{"formula": "NaCa2TaO5", "sg": "Immm", "xc": "vdW-DF3-opt2", "average volume per atom [A^3/atom]": 14}
{"formula": "CsI", "sg": "P63/mmc", "xc": "DFT (PBEsol)", "average volume per atom [A^3/atom]": 56, "observed": "CsI (Pm-3m): volume = 47.62 Å³/atom (diffraction)"}
{"formula": "Al2TaC3", "sg": "P-3m1", "case": "+2% biaxial strain in the (10-10) plane", "xc": "DFT (PBEsol)", "average volume per atom [A^3/atom]": 10}
{"formula": "Mg5InSi", "sg": "No. 123", "xc": "optB86b-vdW", "average volume per atom [A^3/atom]": 22}
{"formula": "AuCdAlTe3", "sg": "No. 8", "xc": "GAM", "average volume per atom [A^3/atom]": 35}
{"formula": "Cd2Hg2SSe3", "sg": "No. 156", "xc": "LDA+SOC", "average volume per atom [A^3/atom]": 26}
{"formula": "SrTiNiAs2", "sg": "No. 119", "xc": "DFT (PBEsol)", "average volume per atom [A^3/atom]": 20}
{"formula": "CaAg2GeS4", "sg": "No. 23", "xc": "hybrid DFT (HSE06)", "average volume per atom [A^3/atom]": 22}
{"formula": "NaSr2LaS4", "sg": "No. 10", "xc": "DFT (LDA)", "average volume per atom [A^3/atom]": 25}
{"formula": "Cu2HgSiSTeSe2", "sg": "No. 8", "xc": "DFT (r2SCAN)", "average volume per atom [A^3/atom]": 23}
{"formula": "SrMg2TeO6", "sg": "No. 148", "case": "external pressure of 5 GPa", "xc": "PET-OMat-S+D3(BJ) (machine-learned potential)", "average volume per atom [A^3/atom]": 12}
{"formula": "TiOs2Sn", "sg": "No. 225", "xc": "DFT (LDA)", "average volume per atom [A^3/atom]": 15}
{"formula": "SrZn2GaSi", "sg": "No. 107", "xc": "PBEsol+D3(BJ)+U", "average volume per atom [A^3/atom]": 18}
{"formula": "AlSiS", "sg": "No. 12", "xc": "optPBE-vdW", "average volume per atom [A^3/atom]": 22}
{"formula": "Ce2O2Se", "sg": "No. 164", "xc": "DFT (PBEsol)", "average volume per atom [A^3/atom]": 19}
{"formula": "Cu2CaGeTe4", "sg": "No. 121", "xc": "hybrid DFT (HSE06)", "average volume per atom [A^3/atom]": 31}
{"formula": "InGa4P5", "sg": "No. 160", "xc": "hybrid DFT (HSE06)", "average volume per atom [A^3/atom]": 21}
{"formula": "Ta4Pd5Pt", "sg": "No. 65", "xc": "hybrid DFT (HSE06)", "average volume per atom [A^3/atom]": 16}
{"formula": "Cd3Hg2SSe4", "sg": "No. 160", "xc": "HISS", "average volume per atom [A^3/atom]": 28}
{"formula": "Sc2CAs", "sg": "No. 194", "xc": "LAK", "average volume per atom [A^3/atom]": 17}
{"formula": "LiAgTe", "sg": "No. 216", "xc": "DFT (r2SCAN)", "average volume per atom [A^3/atom]": 24}
{"formula": "Cu2MoBr6", "sg": "No. 148", "xc": "HSE06+D3(BJ)", "average volume per atom [A^3/atom]": 24}
{"formula": "PbGe5", "sg": "Cm", "xc": "DFT (PBEsol)", "average volume per atom [A^3/atom]": 26}
{"formula": "BeAl2SiN4", "sg": "No. 121", "xc": "PET-OMat-S (machine-learned potential)", "average volume per atom [A^3/atom]": 10}
{"formula": "CaZnPH", "sg": "No. 166", "xc": "hybrid DFT (HSE06)", "average volume per atom [A^3/atom]": 17}
{"formula": "PdAuNiSn", "sg": "No. 156", "xc": "MACE-MPA-0 (machine-learned potential)", "average volume per atom [A^3/atom]": 19}
{"formula": "Ca2AgCd", "sg": "P4/mmm", "xc": "hybrid DFT (HSE06)", "average volume per atom [A^3/atom]": 28}
{"formula": "BaMg2Cu2", "sg": "I4/mmm", "xc": "optB88-vdW", "average volume per atom [A^3/atom]": 24}
{"formula": "MgGa2S2Te2", "sg": "No. 5", "xc": "DFT (LDA)", "average volume per atom [A^3/atom]": 26}
{"formula": "Hf3Se2", "sg": "No. 139", "xc": "rVV10", "average volume per atom [A^3/atom]": 22}
{"formula": "Pd4S", "sg": "No. 114", "case": "uniaxial strain ε = +1.2% along [100]", "xc": "DFT (PBEsol)", "average volume per atom [A^3/atom]": 14}
{"formula": "Ru3RhSn8", "sg": "No. 89", "case": "biaxially strained by -1% in the (100) plane", "xc": "MACE-MPA-0 (machine-learned potential)", "average volume per atom [A^3/atom]": 20}